TaNbC2 in I41/amd | BEEF-vdW | density of electronic states g(E) within roughly 0.2 eV on either side of the Fermi level 0.352 states/eV per atom
Be₃CdS₃Se in R3m, rhombohedral | LDA | ΔHf -0.86 eV per atom
CaLaGa₄ in Imm2, orthorhombic | r²SCAN+SOC | ΔHf -0.63 eV per atom
Ba₂LaNbO₆ in R-3, rhombohedral | r2SCAN | volume per atom 16.2 Å^3/atom [expt.: Ba2LaNbO6 (C2/m): volume 15.61 Å³/atom (300 K, diffraction)]